DFT results

compound; symmetry; case; functional; remark; result; observed
cubic perovskite TlMnCl3; -; -; r2SCAN; doubtful; mean electron effective mass 1.04 m_e; -
Cd4SeTe3; P3m1; -; PBEsol; -; bulk modulus 43 GPa; -
Hg3SnSeTe3; R3m; -; LDA; -; density of states within about 0.2 eV of the Fermi level 0.337 states/eV per atom; -
Mg3HfSe2Br6; No. 14; -; PET-OMat-S (machine-learned potential); -; volume 29.8 Å³/atom; -
CsS3; P-1; -; HSE06; -; computed smallest direct gap 2.736 eV; -
Sr3Mg2Ag2Bi4; No. 164; -; r2SCAN; -; formation energy -0.74 eV/atom; -
CaMgCo2Si2; No. 164; -; PBEsol+SOC; -; "density of states within about 0.2 eV of the Fermi level 0.622 states/eV per atom; largest spin moment on one atom 0.282 μB; largest orbital moment on one atom, in size 0.007 μB"; -
C7H8N4S; No. 4; (001) in-plane biaxial strain of -3%; rVV10; -; "energy relative to the unstrained cell 1.741 meV/atom; mean in-plane stress, positive in tension -1.090 GPa"; -
Zr3GaN; No. 63; -2% uniaxial strain parallel to [001]; r2SCAN; -; "density of states within about 0.2 eV of the Fermi level 0.546 states/eV per atom; energy relative to the unstrained cell 5.374 meV/atom; uniaxial stress, positive in tension -4.997 GPa"; -
VCrFe4; No. 216; -; PET-OMat-S (machine-learned potential); -; volume 11.7 Å³/atom; -
BaSrMg2Si2; No. 99; -3.6% [100] uniaxial strain, lateral dimensions fixed; PBEsol; -; "density of states within about 0.2 eV of the Fermi level 0.102 states/eV per atom; energy relative to the unstrained cell 9.931 meV/atom; uniaxial stress, positive in tension -3.421 GPa"; -
Nb2RuAg3; No. 194; -; PET-OMat-S (machine-learned potential); -; lowest optical phonon at the zone centre (negative if imaginary) -73.51 cm⁻¹; -
Pb3O4; No. 135; -3.6% uniaxial strain parallel to [110]; r2SCAN; -; volume 18.4 Å³/atom; unstrained Pb3O4 (P42/mbc): volume 18.20 Å³/atom (293 K, diffraction)
Ca3Y; No. 123; -; PET-OMAD-S (machine-learned potential); -; volume 37.4 Å³/atom; -
Ti3MoC4; No. 166; -; HSE06; -; volume 10.0 Å³/atom; -
Ge2Ga2Te5; No. 164; (0001) in-plane biaxial strain of +1%; rev-vdW-DF2; -; computed band gap 0.00 eV; -
Cd2CoC10N4O8H14Cl4; No. 2; -; PBEsol; doubtful; lowest optical phonon at the zone centre (negative if imaginary) 45.28 cm⁻¹; -
LiAgC2; P-6m2; -1.5% biaxial strain in the (0001) plane; r2SCAN; -; mean electron effective mass 0.32 m_e; -
Fr3RbCu4; Pmmm; -1% biaxial strain in the (001) plane; HSE06; -; volume 42.9 Å³/atom; -
CsPH; No. 1; -; PBEsol; -; "shear modulus (Hill average) 2.87 GPa; Young's modulus (Hill average) 7.87 GPa; Poisson's ratio (Hill average) 0.371; longitudinal speed of sound in a polycrystal 2.175 km/s; transverse speed of sound in a polycrystal 0.985 km/s"; -
Tl4CdHgSi2Se8; No. 111; -; r2SCAN; -; formation energy -0.54 eV/atom; -
V7Rh; No. 139; (001) in-plane biaxial strain of -2%; MACE-MPA-0 (machine-learned potential); -; "energy relative to the unstrained cell 10.69 meV/atom; mean in-plane stress, positive in tension -6.370 GPa"; -
GeSi5; No. 13; -; Tersoff (force field); -; volume 20.4 Å³/atom; -
La4AsPTe2; No. 25; biaxially strained by -3% in the (001) plane, cell otherwise fixed; EV93; -; density of states within about 0.2 eV of the Fermi level 0.357 states/eV per atom; -
LaMn2SiN; Cmcm; -; r2SCAN; -; "lattice constant a 3.874 Å; lattice constant b 11.40 Å; lattice constant c 7.270 Å; density 6.019 g/cm³; mean distance to the nearest neighbour 2.197 Å; shortest distance from N to its first shell of neighbours 1.925 Å"; -
C4H5NO3; No. 19; -; r2SCAN+rVV10; -; volume 8.9 Å³/atom; volume 9.60 Å³/atom (295 K, diffraction)
WRu3CoSi5; No. 99; biaxially strained by +2.4% in the (001) plane, cell otherwise fixed; r2SCAN; -; "density of states within about 0.2 eV of the Fermi level 0.463 states/eV per atom; energy relative to the unstrained cell 24.11 meV/atom; mean in-plane stress, positive in tension 12.61 GPa"; -
HfSiO4; No. 65; keeping the TiSiO4 lattice; WC; -; hole mass (harmonic mean over directions) 1.617 m_e; -
B1 ZnS; -; -; r2SCAN; -; formation energy -0.67 eV/atom; ZnS (phase not stated): formation enthalpy -1.07 eV/atom (298 K)
Gd2Pd6In; No. 164; -1.5% uniaxial strain parallel to [0001]; r2SCAN; -; volume 18.9 Å³/atom; -
Ag2MnSiS4; I-42m; spins up-up-down; vdW-DF2; -; computed band gap 0.85 eV; -
V5Se4; No. 87; +4.5% uniaxial strain parallel to [100]; r2SCAN; -; volume 16.2 Å³/atom; -